Computed values

Calculations on trigonal Mg6S4SeTe [P3m1, No. 156] with HSE06+D3(BJ)-ATM yield a calculated smallest direct gap of 2.097 eV. With DFT-PBEsol, we obtain for trigonal GaIn2N2Sb [P3m1, No. 156] a volume of 18.4 Å³/atom. Calculations on monoclinic AgCrO2 [C2/m, No. 12] (biaxial ε_∥ = -1%, (100) plane) with DFT-PBEsol yield a magnetic moment of 0.00 μB/atom. With DFT-PBEsol, we obtain for rhombohedral C2NbSc [R-3m, No. 166] (biaxial ε_∥ = -1%, (11-20) plane) a volume of 11.3 Å³/atom. With optB88-vdW, we obtain for a two-dimensional structure of ordered TiSnS3.5Se0.5 (uniaxial ε = +3.2% along the shortest lattice translation) a density of states within about 0.2 eV of the Fermi level of 0.234 states/eV per atom. Calculations on hexagonal AlBNP [P-6m2, No. 187] with PBE+D3(BJ) (remark: doubtful: the gap is so narrow that the bands may be crossed or inverted) yield a calculated smallest direct gap of 0.467 eV. With PET-OMat-S (machine-learned potential), we obtain for monoclinic Ga6LuN8Sc [C2/m, No. 12] (remark: without LO-TO splitting) a highest zone-center phonon of 681 cm-1. With rSCAN, we obtain for orthorhombic Fe3Mn [Cmmm, No. 65] a density of states within about 0.2 eV of the Fermi level of 1.609 states/eV per atom and a mean Fermi velocity of 2.998 10⁵ m/s. With PBE+D3(BJ), we obtain for monoclinic In3Sb3SeTe8 [Cm, No. 8] (biaxial ε_∥ = -0.8%, (001) plane) an energy relative to the unstrained cell of 0.766 meV/atom and a mean in-plane stress, positive in tension of -0.507 GPa. Calculations on trigonal ordered Al0.75Ga0.25N [P3m1, No. 156] with DFT-PBE yield a volume of 10.9 Å³/atom. With DFT (LDA), we obtain for rhombohedral C3Hf2Pb3Sn2 [R3m, No. 160] (under 2 GPa) a volume of 19.9 Å³/atom. Calculations on monoclinic Ge2N4Si [Cc, No. 9] (under uniaxial strain of -3% in the [010] direction) with DFT-PBEsol yield a static dielectric constant of 11.3. With MACE-MPA-0+D3(BJ) (machine-learned potential), we obtain for orthorhombic O4SiTe [Cmmm, No. 65] (remark: without LO-TO splitting) a highest zone-center phonon of 767 cm-1. With MACE-MPA-0 (machine-learned potential), we obtain for orthorhombic PtSi [Pnma, No. 62] (+2% strain along [010], no Poisson relaxation) an energy relative to the unstrained cell of 4.553 meV/atom and a uniaxial stress, positive in tension of 4.641 GPa. With DFT (LDA), we obtain for Nb4SiCN2 [C2/m] (+4.5% biaxial strain in the (001) plane, other dimensions held) a calculated band gap of 0.00 eV. Calculations on rock-salt LiCl [Fm-3m] with DFT (r2SCAN) yield a Poisson's ratio (Hill average) of 0.229, a longitudinal speed of sound in a polycrystal of 5.669 km/s, a transverse speed of sound in a polycrystal of 3.359 km/s and an elastic Debye temperature of 435.1 K. In experiments on it, the Poisson's ratio is 0.244 (single crystal, 300 K), the longitudinal speed of sound is 5.256 km/s (rock salt, 295 K, Hill average of single-crystal constants, ultrasonic pulse), the transverse speed of sound is 3.052 km/s (rock salt, 295 K, Hill average of measured single-crystal constants, ultrasonic pulse) and the Debye temperature is 422 K (calorimetric, low-temperature limit). With PET-MAD-S 1.6 (machine-learned potential), we obtain for rhombohedral ordered InP0.5Sb0.5 [R3m, No. 160] (under 1 GPa) a volume of 29.6 Å³/atom. Calculations on rhombohedral O6STe [R-3, No. 148] (under 1.5 GPa) with HSE06@PBE yield a calculated smallest direct gap of 2.998 eV. With MACE-MPA-0 (machine-learned potential), we obtain for CoSi [P63/mmc] (started as wurtzite) an energy relative to the P213 structure of 671.0 meV/atom. With r2SCAN+D3(BJ), we obtain for TaWS2Se2 [P-6m2] (+3% biaxial strain in the (0001) plane, other dimensions held) a mean distance to the nearest neighbour of 2.522 Å, a shortest distance from W to its first shell of neighbours of 2.554 Å and a longest distance from W to its first shell of neighbours of 2.554 Å. With EAM (force field), we obtain for AgCu [P4/mmm] a volume of 14.6 Å³/atom. With DFT-PBE, we obtain for monoclinic CO8Si2Sn [C2, No. 5] (biaxial ε_∥ = -0.75%, (001) plane) a calculated smallest direct gap of 2.917 eV. With MACE-MPA-0 (machine-learned potential), we obtain for orthorhombic Co2Ni5Pt [Cmmm, No. 65] (remark: without LO-TO splitting) a highest zone-center phonon of 252 cm-1. Calculations on TiV2NbSi8 [Pmm2] with DFT (r2SCAN) yield a volume of 13.7 Å³/atom. With revTPSS, we obtain for NTi (using the HfN cell parameters) a density of states within about 0.2 eV of the Fermi level of 0.542 states/eV per atom and a mean Fermi velocity of 5.847 10⁵ m/s. With hybrid DFT (HSE06), we obtain for tetragonal AuBr6Cs2In [I4/mmm, No. 139] (using the Cs2AgInBr6 cell parameters) a calculated smallest direct gap of 1.643 eV. Calculations on tetragonal LaMnRuSi2 [I-4m2, No. 119] (under uniaxial strain of +3% in the [100] direction) with DFT (LDA) yield a magnetic moment of 0.45 μB/atom. With HSE06@PBE, we obtain for monoclinic ordered In0.5Ga0.5S0.75Se0.25 [Pm, No. 6] a calculated smallest direct gap of 2.361 eV. Calculations on tetragonal CoHfNiSi2 [I-4m2, No. 119] (under uniaxial strain of +1.5% in the [001] direction) with DFT-PBE yield a mean transverse strain of -0.546 %. Calculations on LiNbO2 [P-3m1] with DFT-PBEsol yield a density of states within about 0.4 eV of the Fermi level of 0.298 states/eV per atom and an energy relative to the P63/mmc order of 506.0 meV/atom. With DFT-PBE, we obtain for orthorhombic Mo2Si4VZr [Pmm2, No. 25] a density of states within about 0.2 eV of the Fermi level of 0.595 states/eV per atom. With BLYP, we obtain for tetragonal C5HfNbTa3 [I4mm, No. 107] (biaxial ε_∥ = +1.5%, (100) plane) a density of states within about 0.2 eV of the Fermi level of 0.318 states/eV per atom.